According to DFT (PBE), Ca2PtZn (Amm2) has a lattice parameter a of 4.346 Å, a unit cell dimension b of 4.234 Å, a unit cell dimension c of 10.81 Å, a mass density of 5.687 g/cc, a mean NN distance of 2.821 Å and a minimum distance between any two atoms of 2.570 Å.
According to DFT (PBE), CsAlBr4 (Pnma) has a lattice parameter a of 12.63 Å, a unit cell dimension b of 7.696 Å and a unit cell dimension c of 10.31 Å. When CsAlBr4 (Pnma) is measured, a = 12.214, b = 7.53, c = 9.929 Å (293 K, diffraction, on the paper's own axes).
According to DFT (PBEsol), HfZr2N3 (P-3m1) has a lattice parameter a of 3.204 Å, a unit cell dimension c of 7.866 Å, a mass density of 9.571 g/cc, a mean NN distance of 2.252 Å and a minimum distance between any two atoms of 2.240 Å.
At the r2SCAN meta-GGA level, a substitutional antimony impurity at the magnesium site in chalcopyrite MgSnAs2 (1 in 8) shows a lattice parameter a of 6.210 Å, a unit cell dimension c of 11.76 Å, an average distance from the impurity site to the 4 nearest atoms of 2.753 Å and a change in cell volume per atom of 2.515 %.
At the r2SCAN meta-GGA level, In7PAs6 (R3) shows a lattice parameter a of 11.37 Å and a unit cell dimension c of 10.53 Å.
According to PBE+D3(BJ), NbW3S8 (Pmm2) has a lattice parameter a of 3.192 Å, a unit cell dimension b of 11.97 Å and a unit cell dimension c of 5.533 Å.
According to DFT (PBEsol), beta-tin Si (I4_1/amd) has a lattice parameter a of 4.780 Å and a unit cell dimension c of 2.632 Å.
According to DFT (PBE), a substitutional zinc impurity at the gallium site in GaSb (P3m1) (1 in 18) has a lattice parameter a of 4.371 Å, a unit cell dimension c of 7.200 Å, an average distance from the impurity site to the 4 nearest atoms of 2.646 Å and a change in cell volume per atom of -0.970 %.
According to DFT (PBEsol), a sheet of InSbSe2Te has a lattice parameter a of 4.077 Å and a vertical distance between the top and bottom atoms of 6.806 Å.
At the DFT (PBEsol) level, Co substituting for B (site 1 of 2) in LaB2O4Cl (P-1) (1 in 8) shows a lattice parameter a of 4.285 Å, a unit cell dimension b of 6.625 Å, a unit cell dimension c of 8.169 Å, an average distance from the impurity site to the 3 nearest atoms of 1.808 Å and a change in cell volume per atom of 3.063 %.
According to DFT (PBEsol), Mg substituting for Zn in ZnN2O6 (Pa-3) (1 in 4) has a lattice parameter a of 7.509 Å, an average distance from the impurity site to the 6 nearest atoms of 2.096 Å and a change in cell volume per atom of 0.564 %.
At the r2SCAN meta-GGA level, a substitutional bismuth impurity at the zinc site in MgZnO2 (R-3m) (1 in 8) shows a lattice parameter a of 3.048 Å, a unit cell dimension c of 30.23 Å, an average distance from the impurity site to the 6 nearest atoms of 2.334 Å and a change in cell volume per atom of 6.631 %.
At the DFT (PBE) level, a substitutional phosphorus impurity at the oxygen site (next to 3 Al) in In2GaAlO6 (P-6m2) (1 in 18) shows a lattice parameter a of 3.413 Å, a unit cell dimension c of 12.06 Å, an average distance from the impurity site to the 3 nearest atoms of 2.284 Å and a change in cell volume per atom of 4.561 %.
According to DFT (PBEsol), a substitutional tantalum impurity at the lutetium site in LuOs2 (P6_3/mmc) (8.33% Ta) has a lattice parameter a of 5.205 Å, a unit cell dimension c of 8.647 Å, an average distance from the impurity site to the 16 nearest atoms of 3.072 Å and a change in cell volume per atom of -0.711 %.
At the DFT (PBE) level, wurtzite GaN shows a lattice parameter a of 3.219 Å and a unit cell dimension c of 5.244 Å. Experiment gives GaN (P63mc) a = 3.19, c = 5.18 Å (2H).
At the r²SCAN+D3(BJ) level, Cd substituting for Ga (site 3 of 4) in Ga4Te3Se (P3m1) (25% Cd) shows a lattice parameter a of 4.012 Å, a unit cell dimension c of 16.76 Å, an average distance from the impurity site to the 4 nearest atoms of 2.752 Å and a change in cell volume per atom of 0.987 %.